crystal & symmetry & functional & remark & formation energy [eV per atom] & observed \\
\hline
titanium molybdenum nitride TiMoN$_{2}$ & #123 & MACE-MPA-0 (machine-learned potential) & - & -0.98 & - \\
palladium nickel silicide PdNi$_{2}$Si$_{6}$ & #139 & MACE-MPA-0 (machine-learned potential) & - & -0.29 & - \\
FeAu & P4/mmm & GGA-PBEsol & - & 0.18 & - \\
SrCaPb4O10 & P1 & MACE-MPA-0 (machine-learned potential) & - & -1.54 & - \\
cubic O$_{3}$SrV & #221 & GGA-PBEsol & - & -2.83 & - \\
CdHg5SSe5 & P3m1 & GGA-PBEsol & - & -0.28 & - \\
Nb-W-Cr compound NbWCr$_{2}$ & #225 & r²SCAN & - & 0.14 & - \\
SeSn$_{6}$Te$_{5}$ & #12 & GGA-PBEsol & - & -0.31 & - \\
ordered Si$_{0.5}$Ge$_{0.375}$Sn$_{0.125}$ & #35 & LAK & doubtful: it includes the strain energy of another functional's geometry & 0.11 & - \\
BaN$_{2}$NbO$_{8}$ & #164 & MS-B86bl & doubtful: it includes the strain energy of another functional's geometry & -0.82 & - \\
ruthenium hafnium vanadium nitride Ru$_{2}$HfVN$_{4}$ & #160 & GGA-PBEsol & - & -0.53 & - \\
Sc-In-Sn compound ScInSn & #63 & GGA-PBEsol & - & -0.50 & - \\
Th-Bi compound ThBi & #194 & SOGGA11 & - & -0.51 & - \\
Ag-Sn compound Ag$_{3}$Sn & #194 & GGA-PBEsol & - & -0.05 & Ag3Sn (Pmmn): formation enthalpy = -18.76 kJ/mol (298.15 K, solid-state EMF at 327-427 K) \\
GeSe$_{6}$Sn$_{2}$ & #164 & rev-vdW-DF2 & - & -0.25 & - \\
Au2GeO3 & Imm2 & RPA@r²SCAN & - & -0.56 & - \\
CsNaPo & #129 & mBEEF & - & -0.98 & - \\
calcium lead tin oxide CaPbSn$_{2}$O$_{6}$ & #25 & DFT-LDA & doubtful: it includes the strain energy of another functional's geometry & -2.02 & - \\
Mo-Ru compound Mo$_{7}$Ru & #229 & MACE-MPA-0 (machine-learned potential) & - & 0.08 & - \\
palladium selenide Pd$_{3}$Se$_{4}$ & #227 & MS2 & doubtful: it includes the strain energy of another functional's geometry & -0.28 & - \\
Ta-Mo-Al-Co compound Ta$_{2}$MoAl$_{7}$Co & #8 & AM05 & doubtful: it includes the strain energy of another functional's geometry & -0.24 & - \\
potassium lithium cadmium selenide KLiCdSe$_{2}$ & #12 & SevenNet-0 (machine-learned potential) & - & -1.03 & - \\
TiNbNi2Cu & Ama2 & r²SCAN & - & -0.18 & - \\
Mg2La3YO8 & Amm2 & r²SCAN & - & -3.49 & - \\
barium lanthanum tin oxide BaLaSn$_{2}$O$_{6}$ & #123 & GGA-PBEsol & - & -2.28 & - \\
Cd$_{3}$MgSe$_{2}$Te$_{2}$ & #156 & WC & - & -0.57 & - \\
Ni3AuN & Pm-3m & r²SCAN & doubtful: it includes the strain energy of another functional's geometry & -0.01 & - \\
zinc nickel nitride ZnNiN & #123 & DFT-LDA & doubtful: it includes the strain energy of another functional's geometry & 0.06 & - \\
GeSSe & #10 & r²SCAN & - & 0.02 & - \\
scandium nickel indium nitride ScNi$_{2}$InN & #123 & r²SCAN & - & -0.43 & - \\
Hg$_{4}$SSe$_{2}$Te & #160 & GGA-PBEsol & - & -0.16 & - \\
Hf3Ni & Cmcm & PET-OMat-S (machine-learned potential) & - & -0.25 & - \\